Experiment gives unstrained Mn3Pt (cubic L1_2, Pm-3m) a band gap of 0 eV (metallic, no gap). We ran r²SCAN on Mn3Pt (Pm-3m) (+1% biaxial strain in the (110) plane) and found that its theoretical band gap is 0.00 eV.
We ran r²SCAN0 on tetragonal SnCd3Se4 (I-42m) (on the lattice of Cd3ZnSe4) and found that its theoretical band gap is 2.03 eV.
When CaMnC2O6 (R-3) is calculated with r²SCAN, the theoretical band gap is 3.42 eV.
We ran GGA-PBEsol on cubic LaKCs2F6 (Fm-3m) and found that its theoretical band gap is 6.06 eV.
In experiments on SiC (P63mc), the band gap is 3.2 eV (4H, scanning tunnelling spectroscopy). We ran QSGW on 4H-silicon carbide and found that its theoretical band gap is 3.48 eV.
When HfPb2GeO8 (Cmm2) (on the lattice of HfSn2GeO8) is calculated with HSE, the theoretical band gap is 2.55 eV.
When InAlSb2 (P-4m2) is calculated with HSE, the theoretical band gap is 1.17 eV.
When tetragonal HfGeSe4 (I41/a) (+1.2% uniaxial strain along [100]) is calculated with GGA-PBEsol, the theoretical band gap is 0.00 eV.
When LaNiCu2 (R-3m) (on the lattice of SrNiCu2) is calculated with optB86b-vdW, the theoretical band gap is 0.00 eV.
We ran DD-r²SCANH+SOC on Li2SiTe3 (Cc) and found that its theoretical band gap is 2.45 eV.
We ran HSE06+D3(BJ) on rhombohedral Sc2CF2 (R-3m) and found that its theoretical band gap is 1.84 eV.
In experiments on In2AuCa (Cmcm), the band gap is 0 eV (metallic, no gap). When orthorhombic In2AuCa (Cmcm) is calculated with GGA-PBEsol, the theoretical band gap is 0.00 eV.
We ran HSE on CsNaCdSe2 (I-4m2) and found that its theoretical band gap is 2.24 eV.
When trigonal TaZrSe3Te (P3m1) (at 4 GPa) is calculated with sX-LDA, the theoretical band gap is 0.00 eV.
In the lab, unstrained RuSi (P213) shows a band gap of 0.26 eV (electrical transport). We ran GGA-PBEsol on CsCl-type RuSi (Pm-3m) (-2.4% uniaxial strain along [111]) and found that its theoretical band gap is 0.00 eV.
We ran r²SCAN+rVV10 on orthorhombic CoIrRuNb (Pmmm) and found that its theoretical band gap is 0.00 eV.
We ran HSE on orthorhombic ordered In0.75Ga0.25Te (Cmcm) and found that its theoretical band gap is 0.44 eV.
When tetragonal ordered Cs1.5Rb0.5S (P-4m2) is calculated with GGA-PBEsol, the theoretical band gap is 1.93 eV.
We ran HSE on trigonal BiTa2Cs3O9 (P-3m1) and found that its theoretical band gap is 1.97 eV.
When tetragonal W3Ge (P4/mmm) (on the lattice of V3Ge) is calculated with HSE, the theoretical band gap is 0.00 eV.
We ran r²SCAN on Fr2BaPbF6 (R3) and found that its theoretical band gap is 5.13 eV.
We ran LDA+U on tetragonal GaAl2SrSi (I4mm) and found that its theoretical band gap is 0.00 eV.
We ran GGA-PBEsol on orthorhombic ordered Mg0.25Cd0.75Se0.25Te0.75 (Pmm2) (+2% uniaxial strain along [010]) and found that its theoretical band gap is 0.82 eV.
When Mn5Rh (P-62m) is calculated with HSE, the theoretical band gap is 0.00 eV.
We ran DD-r²SCANH on monoclinic ordered Sc0.5Ga0.5N (Cm) and found that its theoretical band gap is 3.38 eV.
When Pb2SnSTe2 (P3m1) (at 3 GPa) is calculated with HISS, the theoretical band gap is 0.58 eV.
When CsRb2ReO4 (I-4) (+1.6% biaxial strain in the (001) plane) is calculated with LDA, the theoretical band gap is 1.88 eV.
When monoclinic AlHf2N (C2/m) is calculated with r²SCAN+SOC, the theoretical band gap is 0.00 eV.
When perovskite KZnF3 (Pm-3m) is calculated with WC, the theoretical band gap is 3.68 eV.
When orthorhombic VTi2WC4 (Pmm2) (on the lattice of WMo2VC4) is calculated with HSE12s, the theoretical band gap is 0.00 eV.
When trigonal Zn2CuY3 (P-3m1) (on the lattice of Y3AuZn2) is calculated with HSE, the theoretical band gap is 0.00 eV.
When tetragonal CuSrBaO2Se (I4/mmm) (+1.5% biaxial strain in the (001) plane, other dimensions held) is calculated with HSE, the theoretical band gap is 0.00 eV.